Mg2Cd3ZnO6 in P2/m, -1% uniaxial strain along [010] by DFT (PBEsol) → mean atomic volume 11.8 Å³ per atom
Sc2TiSbO6 in R3 by DFT (r2SCAN) → mean atomic volume 12.4 Å³ per atom
LaPS in Pnma by DFT (PBEsol) → mean atomic volume 22.2 Å³ per atom
copper aluminium diselenide (CuAlSe2) in R3m by PBEsol+D3(BJ) → mean atomic volume 20.8 Å³ per atom [observed: CuAlSe2 (I-42d): volume 21.54 Å³/atom (diffraction)]
ordered LiTaSe0.5S1.5 in P3m1 by DFT (r2SCAN) → mean atomic volume 16.3 Å³ per atom
NbSbO5 in P4/nmm by MS1 → mean atomic volume 14.5 Å³ per atom
TiPt2S3Se3 in P3m1, +1.6% biaxial strain in the (0001) plane by r²SCAN+D3(BJ) → mean atomic volume 20.7 Å³ per atom
Pt5Ag3 in R-3m by EAM (force field) → mean atomic volume 15.1 Å³ per atom
Cu3AsSeS3 in Amm2 by DFT (PBEsol) → mean atomic volume 18.7 Å³ per atom
Cs2MnF2I4 in I4/mmm by DFT (r2SCAN) → mean atomic volume 39.1 Å³ per atom
MgLi2SiS4 in Ama2 by DFT (PBEsol) → mean atomic volume 20.0 Å³ per atom
ordered TiIn0.8Ga0.2 in P4/mmm, -3% uniaxial strain along [110] by PET-OMat-S (machine-learned potential) → mean atomic volume 18.4 Å³ per atom
L12 TiPd3 in Pm-3m by hybrid DFT (HSE06) → mean atomic volume 14.7 Å³ per atom [observed: volume 13.94 Å³/atom (diffraction)]
ordered Cs0.5Li0.5Ag2Bi in P3m1 by MACE-MPA-0 (machine-learned potential) → mean atomic volume 29.5 Å³ per atom
In2SnGeSe4 in P2/m by PET-OMat-S (machine-learned potential) → mean atomic volume 25.6 Å³ per atom
Mg2CuInSe4 in I-4, at 6 GPa by hybrid DFT (HSE06) → mean atomic volume 23.3 Å³ per atom
1T-NbS2 in P-3m1, at 0.5 GPa by r²SCAN+rVV10+SOC → mean atomic volume 19.2 Å³ per atom
Gd4BiSbC4 in P4/mmm by HISS → mean atomic volume 20.6 Å³ per atom
ZrTeClI in R3m by r²SCAN+rVV10+SOC → mean atomic volume 30.5 Å³ per atom
Sr2SnO2S2 in C2/m by MACE-MPA-0 (machine-learned potential) → mean atomic volume 20.1 Å³ per atom
C10H8BrN3O2 in P21/m, +1% biaxial strain in the (001) plane by rVV10 → mean atomic volume 10.7 Å³ per atom [observed: unstrained C10H8BrN3O2 (P21/m): volume 11.20 Å³/atom (250 K, diffraction)]
θ-tantalum mononitride by MACE-MPA-0 (machine-learned potential) → mean atomic volume 10.9 Å³ per atom [observed: volume 10.78 Å³/atom (diffraction)]
In3BN2As2 in Cm by DFT (PBEsol) → mean atomic volume 17.5 Å³ per atom
WSnS2Se2 in P-3m1 by rev-vdW-DF2 → mean atomic volume 21.7 Å³ per atom
Nb11W in Cmmm by HSE12s → mean atomic volume 17.6 Å³ per atom
Au2CdSiS4 in I-42m by PET-MAD-S 1.6 (machine-learned potential) → mean atomic volume 21.9 Å³ per atom
PtNi7 in P-6m2 by hybrid DFT (HSE06) (remark: doubtful) → mean atomic volume 12.4 Å³ per atom
PdNi2B in Cmcm, +0.5% biaxial strain in the (001) plane by DFT (PBEsol) → mean atomic volume 10.2 Å³ per atom
FeIrPtGa in F-43m by DFT (r2SCAN) → mean atomic volume 14.0 Å³ per atom
Pt4NiCu5 in P4/mmm by DFT (PBEsol) → mean atomic volume 12.8 Å³ per atom
MgVF6 in I4/mmm by DFT (PBEsol) → mean atomic volume 13.9 Å³ per atom
UBi2O6 in P-3m1, +3% biaxial strain in the (0001) plane by PBEsol+SOC → mean atomic volume 14.1 Å³ per atom